DFT results

When zinc-blende aluminum phosphide is calculated with WC, the calculated energy gap is 1.54 eV. As measured, it has a band gap of 2.45 eV (300 K, indirect absorption edge).

When the mercury cadmium zinc sulfide HgCd₂Zn₂S₅ (R3m) (+2% biaxial strain in the (0001) plane) is calculated with CHGNet 0.3.0 (machine-learned potential), the volume per atom is 24.3 Å^3/atom.

We ran MACE-MPA-0 (machine-learned potential) on Cd₂MgPAs (P3m1) and found that its volume per atom is 22.2 Å^3/atom.

When the rubidium potassium iron fluoride Rb₂KFeF₆ (Fm3̄m) is calculated with MS2 (remark: doubtful), the harmonic mean of the directional hole effective masses is 3.285 m0.